formula & symmetry & case & theory & remark & result & measured \\
\hline
Sc4As2PSe & P4/mmm & - & LDA (VWN) & - & computed band gap 0.00 eV & - \\
aluminum monosulfide & No. 58 & - & DFT (LDA) & - & computed smallest direct gap 1.890 eV & - \\
LaZnSn$_{2}$ & No. 11 & - & DFT-PBEsol & - & density 7.246 g/cm³; mean distance to the nearest neighbour 2.759 Å; lattice constant a 4.453 Å; lattice constant b 4.948 Å; lattice constant c 9.432 Å; β of the conventional cell 103.0 ° & - \\
O'3-sodium nickel oxide & No. 12 & +1.5% isotropic strain within the (001) plane & MACE-MPA-0 (machine-learned potential) & - & volume 10.5 Å³ per atom & unstrained NaNiO2 (C2/m): volume 9.98 Å³/atom (diffraction) \\
Cs$_{2}$ScI$_{5}$ & No. 123 & under uniaxial strain of +1.5% in the [001] direction & LAK & doubtful & hole mass (harmonic mean over directions) 0.889 m_e & - \\
Zr$_{2}$Fe$_{2}$Ir$_{4}$CoNi$_{3}$Ga$_{4}$ & No. 42 & - & DFT-PBEsol & - & formation energy -0.45 eV per atom & - \\
C$_{6}$H$_{8}$Cl$_{6}$Cu$_{2}$N$_{4}$ & No. 2 & -1.6% isotropic strain within the (001) plane & r2SCAN+D4 & not the ground state & magnetic moment 0.08 μB per atom & - \\
Ni$_{2}$FeCo & No. 119 & - & DFT (LDA) & - & density of states within about 0.2 eV of the Fermi level 1.056 states/eV per atom; mean Fermi velocity 2.422 10⁵ m/s; spin polarisation near the Fermi level -54.08 %; largest spin moment on one atom 2.476 μB; magnetocrystalline anisotropy (positive for an easy axis) 0.014 meV/atom; magnetocrystalline anisotropy per volume (positive for an easy axis) 0.227 MJ/m³ & Fe0.25Co0.25Ni0.5 (alloy, Fm-3m): magnetic anisotropy constant 0.0004 MJ/m³ (293 K, K1; composition in %) \\